Computed values

According to DFT (r2SCAN), PbZrO3 (Cmcm) (+0.8% uniaxial strain along [100]) has a volume of 14 Å³ per atom. Experiment gives unstrained PbZrO3 (Pbam) a volume of 14.25 Å³/atom (300 K, diffraction).